DFT results

Mg2Zn4S3Te3 in Cm | vdW-DF-C09 | cell volume per atom 24.9 Å3/atom
K4MgNi3F12 in Im-3m | r2SCAN meta-GGA (remark: not the ground state) | cell volume per atom 12.8 Å3/atom
Nb2GeSe in Imm2 | DFT (PBE) | cell volume per atom 17.8 Å3/atom
L12 Ni3Fe | MEAM (force field) | cell volume per atom 11.2 Å3/atom; vs lab value: volume = 11.14 Å³/atom (diffraction)
ordered W0.5Mo0.5Te2 in C2/m | PBE+D3(BJ) | cell volume per atom 24.2 Å3/atom
Fe3Al in Fm-3m | MEAM (force field) | cell volume per atom 11.9 Å3/atom
epsilon-Au3In | DFT (PBE) | cell volume per atom 19.3 Å3/atom; vs lab value: volume = 17.98 Å³/atom (diffraction)
WSTe in R3m | r2SCAN+D3(BJ) | cell volume per atom 21.4 Å3/atom
Ga2S3 in R-3c | PET-OMat-S (machine-learned potential) | cell volume per atom 18.8 Å3/atom; vs lab value: Ga2S3 (Cc): volume = 21.34 Å³/atom (294 K, diffraction)
YGa2AlN4 in P2/m | PET-OMAD-S (machine-learned potential) | cell volume per atom 10.5 Å3/atom
ZrSi2 in Cmcm | DFT (PBE) | cell volume per atom 16.8 Å3/atom; vs lab value: volume = 16.79 Å³/atom (diffraction)
Si6GeC5 in Pm | GFN1-xTB (tight binding) | cell volume per atom 13.2 Å3/atom
LaScGe in I4/mmm | r2SCAN meta-GGA | cell volume per atom 25.9 Å3/atom
2H β-gallium selenide | PBE+D3(BJ) | cell volume per atom 24.6 Å3/atom; vs lab value: volume = 24.13 Å³/atom (diffraction)
CaHfPt2 in Amm2 | PET-OMAD-S (machine-learned potential) | cell volume per atom 19.5 Å3/atom
ordered YInSc2Al0.5Ga1.5N6 in C2 | MACE-MPA-0 (machine-learned potential) | cell volume per atom 11.7 Å3/atom